Calculated properties

DFT (r2SCAN) gives Heusler Co2FeSi a formation energy per atom of -0.4 eV per atom. Experiment gives it a formation enthalpy of -154 kJ/mol (powder, 298 K, high-temperature direct synthesis calorimetry).
DFT (r2SCAN) gives ordered Mg0.5Cd0.5O [P3m1] a shear modulus G of 31 GPa and an elastic modulus (E) of 84 GPa.
r2SCAN+rVV10 predicts that the Pt2Mo-type VNi2 (110) surface [Immm] (NSP calculation) has a vacuum work function of 5.0 eV.
hybrid DFT (HSE06) predicts that Be8GeSi7As4P12 [P1] has a calculated band gap including spin-orbit coupling of 1.61 eV, a volumetric mass density of 3.05 g/cc and a decomposition energy (negative if stable) of 11 meV atom⁻¹.
r2SCAN+rVV10 gives trirutile CrTa2O6 [P42/mnm] a magnetic moment per atom of 0.0 Bohr magnetons per atom.
r2SCAN+rVV10 predicts that the BiSnO2Cl (110) surface [Cmcm] has an IP of 5.2 eV.
DFT (r2SCAN) gives Sr5Ge3 [I4/mcm] a shear modulus G of 23 GPa and an elastic modulus (E) of 55 GPa.
r2SCANh predicts that ScAl7Te16O44 [P1] has an atomic volume of 15 Å^3/atom.